Simulation summary

CaGeCl₆ (space group #149) by vdW-DF-cx → theoretical electronic band gap 2.4 eV
SiC: 4H-SiC with 1 B, 2 C and 1 O added, and 1 Si removed, in charge state −1, structure a36c40 by our DFT code (PBEsol) → relative energy (starting structure = 0) -2.40 eV
TlH₄F₅ (space group #88) by DFT-HSE06 → theoretical E_g (direct) 6.68 eV
PbSbO₂Br (space group #107) by QSGW → minimum direct band gap (QSGW) 3.80 eV [experiment: PbSbO2Br (alloy, I4/mmm): band gap 2.67 eV (UV/Vis diffuse reflectance)]
Rb₄CdO₃ (space group #15) by DFT-r2SCAN → ΔH_f -1.2 eV atom⁻¹
MgCuGa (space group #74) by DFT-r2SCAN → net magnetization 0.0 μ_B/atom
WS2, doped with 10^20.5 cm⁻³ Nb, grown at 1100 °C with anion share 0.77 by our DFT code (r²SCAN) → log₁₀(p/cm⁻³) 20.50, solute supersaturation Δμ -0.263 eV
BaSc₂Ga₂ (space group #139) by DFT-PBE → V/N 27 Å^3/atom
Li₂MgO₂ (space group #164) by BEEF-vdW → net magnetization 0.0 μ_B/atom
YRhAl₂ (space group #63) by DFT-r2SCAN → crystallographic density D_x 5.42 g/cc, energy relative to competing phases 13 meV/atom, DOS(E_F) 0.62 per eV per atom
α-dipotassium tetrabromozincate by DFT-r2SCAN → V/N 34 Å^3/atom [experiment: volume 33.26 Å³/atom (291 K, diffraction)]
(Li, O) defect pair in the Al₁Ga₁₇In₁₈N₃₆ layer (d = 30 nm) by VASP (PBE+U) → level position in the gap, E_t − E_VBM 0.6955 eV, electron capture barrier 0.0783 eV, log₁₀ of the Shockley-Read-Hall (SRH) carrier lifetime -8.88 s
(001)-oriented ordered K₀.₅Li₀.₅YO₂ surface (space group #10) by HSE06, with the vacuum from r²SCAN → ionization energy I from DFT-HSE06 5.69 eV, EA (HSE06) -0.11 eV
C15 TmPt₂ by DFT-r2SCAN → V/N 18 Å^3/atom [experiment: volume 17.97 Å³/atom (diffraction)]
sodium-doped SnS containing 50 mol% SnSe, with a dopant concentration of 10^18.5 cm⁻³, grown at 550 °C and anion share 0.9 by our DFT code (r²SCAN) → log₁₀(p/cm⁻³) 20.08, base-10 logarithm of the compensating charge per cubic centimeter 13.95, log10 of the solubility limit in cm⁻³ 20.51, solute supersaturation Δμ -0.460 eV
Sc2Zr3IrPt2 (space group Ama2) by DFT-r2SCAN → crystallographic density D_x 10.04 g/cc, energy relative to competing phases 51 meV/atom, cohesive energy 6.39 eV atom⁻¹, DOS(E_F) 0.84 per eV per atom
Si: the Si(001) surface with 3 Si added, structure 254ee4 by our DFT code (PBEsol) → relative energy (starting structure = 0) 0.24 eV
Ba₂OBr₂ (space group #72) by DFT-r2SCAN → theoretical electronic band gap 3.6 eV
LuSc(PO4)2 (space group I-4m2) by DFT-r2SCAN → V/N 11 Å^3/atom
CdW₂S₇ (space group #5) by r²SCAN+rVV10 → V/N 29 Å^3/atom
AlTaN₂ (space group #194) by DFT-r2SCAN → crystallographic density D_x 10.41 g/cc, energy relative to competing phases 113 meV/atom, cohesive energy 6.66 eV atom⁻¹
Tb₂ThNi₂ (space group #12), H interstitial defect by DFT-r2SCAN (remark: 4f moments left out) → binding energy of an extra hydrogen atom to the host lattice 1.06 eV, relaxation volume of one H interstitial 2.0 Å3, total magnetic moment of the cell with one extra H atom relative to the pristine cell -0.82 Bohr magnetons
Ag(100)|NiO|NiO at +2% strain by PBE+U → work function 3.60 eV, ordering energy 47.4 meV, film stress–thickness product 3.54 N/m, work of separation 0.490 J/m^2
Pb3Ta4O13 (space group R3m), Zr on Ta's site by the study of a defect (r²SCAN, against HSE06's band edges) → formation energy of the defect with the Fermi level at mid-gap, under growth conditions that favour it 0.08 eV